AlB$_{7}$N$_{8}$ (Cmm2) | LDA | theoretical band gap 3.87 eV
Ge$_{2}$As$_{2}$Te$_{5}$ (P-3m1), under biaxial strain of +3% in the (0001) plane | HSE06@PBE (remark: doubtful: the step to a band edge, which was taken from another method's bands, may not hold here) | theoretical band gap 0.34 eV
α-NaOH (Cmcm) | PBEsol+D3 | theoretical band gap 3.18 eV
intermetallic TaRe (Cmmm), uniaxial strain ∥ [010]: +0.5% | GGA-PBE | theoretical band gap 0.00 eV
sodium arsenide Na$_{3}$As (Fm-3m) | HSE03 | theoretical band gap 0.70 eV
scandium indium aluminum nitride Sc$_{3}$In$_{2}$AlN$_{6}$ (P3m1) | HSEsol | theoretical band gap 1.66 eV
bismuth scandium oxide BiScO$_{3}$ (P3m1) | GW (G₀W₀@PBE) | theoretical band gap 1.73 eV
ordered PbS$_{0.75}$Se$_{0.25}$ (R-3m) | HSE | theoretical band gap 0.74 eV
Mn2PBr (R3m), at 1.5 GPa | rev-vdW-DF2 | theoretical band gap 0.00 eV
ordered Sc$_{0.25}$Al$_{0.75}$N (P-43m), lattice fixed to that of GaAl$_{3}$N$_{4}$ | GGA-PBEsol | theoretical band gap 3.17 eV
tantalum tungsten oxide TaWO$_{4}$ (Pmmm) | GGA-PBEsol | theoretical band gap 0.00 eV
Si$_{2}$GeO$_{6}$ (C2), under biaxial strain of +2.4% in the (001) plane | GW (G₀W₀@PBE) | theoretical band gap 7.88 eV
cadmium vanadium oxide CdV$_{2}$O$_{6}$ (Fm-3m), under 10 GPa pressure | LDA (remark: doubtful: the gap is so narrow that the bands may be crossed or inverted) | theoretical band gap 0.03 eV
LaIn2N3 (P-3m1), P-3m1 order with 17% unlike pairs | LDA (remark: doubtful: the gap is so narrow that the bands may be crossed or inverted) | theoretical band gap 0.12 eV
hafnium tin oxide HfSnO$_{4}$ (P-4m2) | GW (G₀W₀@PBE) | theoretical band gap 2.93 eV
α-cristobalite GaPO$_{4}$ | PBE+D4 | theoretical band gap 4.32 eV; vs lab value: GaPO4 (P3121): band gap = 7.1 eV
Pd$_{2}$Ni$_{2}$SiGe$_{3}$ (Pm), under biaxial strain of -1.5% in the (001) plane | LDA | theoretical band gap 0.00 eV
2H-CuGaO2 (P63/mmc), +3% biaxial strain in the (0001) plane | GW (G₀W₀@PBE) | theoretical band gap 1.73 eV; vs lab value: unstrained CuGaO2 (phase not stated): optical gap = 3.6 eV (direct absorption edge, at F and L points)
matlockite (PbFCl) (P4/nmm) | HSE06@PBE | theoretical band gap 4.48 eV; vs lab value: band gap = 5.2 eV (single crystal, reflection spectroscopy)
layered antiperovskite Na$_{4}$OI$_{2}$ | HSE06@PBE | theoretical band gap 3.88 eV
GeS, sheet | GGA-PBE | theoretical band gap 1.77 eV
InAlPAs (Pmm2) | GGA-PBEsol | theoretical band gap 1.03 eV
spinel Sn$_{3}$N$_{4}$ | TPSS | theoretical band gap 0.36 eV; vs lab value: band gap = 1.55 eV (γ, spinel)
gallium aluminum nitride Ga$_{5}$AlN$_{6}$ (P3m1), under biaxial strain of +0.8% in the (0001) plane | HSE06@PBE | theoretical band gap 3.41 eV
MgZnSSe (P3m1) | optB88-vdW | theoretical band gap 1.57 eV
ordered GaAs$_{0.25}$Sb$_{0.75}$ (Fmm2) | vdW-DF (remark: doubtful: the gap is so narrow that the bands may be crossed or inverted) | theoretical band gap 0.05 eV; vs lab value: GaAs0.25Sb0.75 (alloy, F-43m): band gap = 0.68 eV (polycrystal, 300 K, optical)
SnO2 (P3221) | GLLB-SC | theoretical band gap 4.12 eV; vs lab value: SnO2 (P42/mnm): band gap = 3.5 eV (n-type electrode)
ordered In$_{0.375}$Al$_{0.625}$As (P3m1) | LDA | theoretical band gap 0.57 eV
ordered Sr$_{0.5}$Ca$_{0.5}$O (R-3m), under 6 GPa pressure | HSE06@PBE | theoretical band gap 5.19 eV
Pb2SnGeF8 (P4mm), on the lattice of Ca2SnGeF8 | mBJ | theoretical band gap 4.04 eV
lead zirconium titanium oxide Pb$_{2}$ZrTiO$_{6}$ (P4mm), uniaxial strain ∥ [110]: -2% | GGA-PBEsol | theoretical band gap 1.65 eV
14H-SiC, under biaxial strain of -2.4% in the (0001) plane | GGA-PBE | theoretical band gap 1.65 eV; vs lab value: unstrained SiC (6H): band gap = 3.0 eV (indirect, approximate)